GGA-PBEsol run on YGe3 (space group Cmcm, no. 63), at 2 GPa finished: average volume per atom = 19.6 Å3/atom
rVV10 run on C8H6As2O2Te4 (space group P-1), at 1.5 GPa finished: average volume per atom = 15.1 Å3/atom
HSE06+D3 run on HfSn4Se10 (space group P-3m1), -1.5% uniaxial strain along [1-100] finished: average volume per atom = 26.2 Å3/atom
GGA-PBEsol run on lithium metatantalate (space group P4/mbm, no. 127) finished: average volume per atom = 11.3 Å3/atom [experiment: LiTaO3 (R3c): volume 10.56 Å³/atom (diffraction)]
GGA-PBEsol run on Nb2Ge3 (space group C2/m) finished: average volume per atom = 16.3 Å3/atom
GGA-PBEsol run on KTlInTiCl6 (space group R3, no. 146) finished: average volume per atom = 28.6 Å3/atom
r2SCAN meta-GGA run on SrBiFeNbO6 (space group R3, no. 146), -2.25% biaxial strain in the (0001) plane finished: average volume per atom = 12.8 Å3/atom
EAM (force field) run on NiAgPd3Al (space group P-6m2, no. 187) finished: average volume per atom = 15.2 Å3/atom
AM05 run on BaMgIn3 (space group I-4m2), +1.5% uniaxial strain along [100] finished: average volume per atom = 29.0 Å3/atom
GGA-PBEsol run on SnSi4C5 (space group P3m1, no. 156) finished: average volume per atom = 11.4 Å3/atom
PET-OMAD-S (machine-learned potential) run on Ag3CuSe2 (space group R32, no. 155), -0.5% biaxial strain in the (11-20) plane finished: average volume per atom = 20.2 Å3/atom
optPBE-vdW run on FeNiLi2 (space group P4mm, no. 99) finished: average volume per atom = 13.4 Å3/atom